orthorhombic K2C3O3N3H (space group No. 63) was studied in r2SCAN meta-GGA, where its computed bandgap equals 4.9 eV. As measured, K2C3O3N3H (Cmcm) has an optical gap of 4.94 eV (UV absorption cut-off edge).
rhombohedral K3Ag3As2 (space group No. 166) was studied in HSE06 + spin-orbit coupling, where its S_undoped(900 K) equals -600 uV/K.
orthorhombic AlPSe2S2 (space group No. 16) was studied in r2SCAN + spin-orbit coupling, where its S_undoped(900 K) equals 24 uV/K.
FeOCl (space group Pmmn) was studied in r2SCAN+U+rVV10, where its maximum phonon wavenumber equals 662 cm-1, its DOS-weighted average phonon frequency ωav equals 286 cm-1, its Debye temperature θD from the average phonon frequency equals 549 K, its largest phonon band gap equals 0 cm-1, its zero-point energy equals 53.2 meV atom⁻¹ and its mass-specific isochoric heat capacity at 298 K equals 0.582 J g⁻¹ K⁻¹.
Within r2SCAN meta-GGA, rhombohedral ordered Ga0.5Al0.5O (space group No. 166) is found to have a formation energy of -2.4 eV/atom.
C4H7NO4 (space group P21) was studied in r2SCAN+rVV10, where its mass-specific isochoric heat capacity at 298 K equals 1.09 J g⁻¹ K⁻¹.
Within r2SCAN+U, AgFe3(SO4)2(OH)6 (space group R-3m) is found to have a phonon free energy at 50 K of 134 meV atom⁻¹, a phonon free energy at 100 K of 132 meV atom⁻¹, a phonon free energy at 200 K of 124 meV atom⁻¹, a phonon free energy at 298 K of 111 meV atom⁻¹, a phonon free energy at 600 K of 40 meV atom⁻¹ and a phonon free energy at 1000 K of -101 meV atom⁻¹.
Within r2SCAN meta-GGA, cubic Mg6HfS8 (space group No. 225) is found to have an average on-site IFC (Mg) of 73 N/m, an average on-site IFC (Hf) of 192 N/m and an average on-site IFC (S) of 116 N/m.
Within r2SCAN meta-GGA, PuS2 (space group P4/nmm) (remark: has imaginary modes) is found to have a minimum phonon frequency (negative if imaginary) of -69 cm-1 and a maximum phonon wavenumber of 290 cm-1.
Within r2SCAN and HSE06, tetragonal CuMg2F6 (space group No. 136) is found to have an ion-clamped dielectric constant of 2.10, an ionic dielectric constant ε_ion of 3.50, a n of 1.45, an optical birefringence of 0.009, a R (below Eg) of 0.034 and an αel of 6.30 Å³ per formula unit.
trigonal Mg2ZnO3 (space group No. 164) was studied in r2SCAN meta-GGA, where its computed bandgap equals 3.9 eV.
Within r2SCAN meta-GGA, the Ba 3d core level of trigonal K2BaMnV2O8 (space group No. 164) (reference: barium, in space group 229) is found to have an EB referred to the valence-band maximum (VBM) of 779.90 eV, a shift in binding energy of -0.60 eV, a core-level shift in the initial-state approximation of -2.71 eV and a screening contribution to the core-level shift of 2.12 eV.